DFT (PBEsol) gives In5NP3As (space group No. 1) (P1 order) (remark: doubtful: it includes the strain energy of another functional's geometry) a ΔE relative to the Cm configuration of -0.749 meV/atom.
DFT (PBEsol) gives GaAlNSb (space group Pmm2) a ρ of 5.303 g cm⁻³, an average nearest-neighbor distance ⟨d_NN⟩ of 2.133 Å, a lattice constant a of 3.221 Å, a b of 3.982 Å, a c lattice constant of 5.674 Å and an average N-site bond length (4 nearest neighbors) of 1.998 Å.
DFT (PBEsol) gives Zn4S3Se (space group P3m1) a lowest ω_opt(Γ) (< 0 if imaginary) of 49.45 1/cm, an average high-frequency dielectric constant of 6.352 and a directionally averaged long-wavelength refractive index of 2.520.
MACE-MPA-0 (machine-learned potential) predicts that Si2N2O (space group No. 36) has an atomic volume of 12 Å³ per atom. Experimentally, Si2N2O (Cmc21) has a volume of 11.76 Å³/atom (diffraction).
DFT-LDA gives Na2Mn2AsSb (space group P4mm) (-0.75% biaxial strain in the (001) plane) a magnetization M of 0.0 μB/atom.
DFT (PBEsol) predicts that rhombohedral GaLaO3 (space group No. 167) (-0.75% biaxial strain in the (0001) plane) has a lowest ω_opt(Γ) (< 0 if imaginary) of -47.63 1/cm.
optB88-vdW gives Zn3SSeTe (space group No. 44) (remark: doubtful: it includes the strain energy of another functional's geometry) a formation enthalpy of -0.6 eV atom⁻¹.
DFT (PBEsol) predicts that ordered Al0.25Ga0.75N (space group No. 156) (-0.75% uniaxial strain along [11-20]) has an atomic volume of 11 Å³ per atom.
r2SCAN meta-GGA predicts that Zn3P2 (space group No. 164) has a ρ of 5.173 g cm⁻³, an average nearest-neighbor distance ⟨d_NN⟩ of 2.460 Å, a lattice constant a of 3.868 Å, a c lattice constant of 6.393 Å and a mean distance between the Zn site and its first-shell neighbors of 2.541 Å. When Zn3P2 (P42/nmc) is measured, the density is 4.55 g/cm³ (288 to 298 K).
DFT-LDA gives CdMnSe2 (space group R-3m) a magnetization M of 0.0 μB/atom.
DFT-LDA gives ordered Sn0.5Ge0.5Sb2Te4 (space group No. 166) (remark: doubtful: it includes the strain energy of another functional's geometry) a formation enthalpy of -0.1 eV atom⁻¹.
r²SCAN+D4 gives Ca5ZnO6 (space group P-6m2) an electron effective mass m* of 0.49 m_e.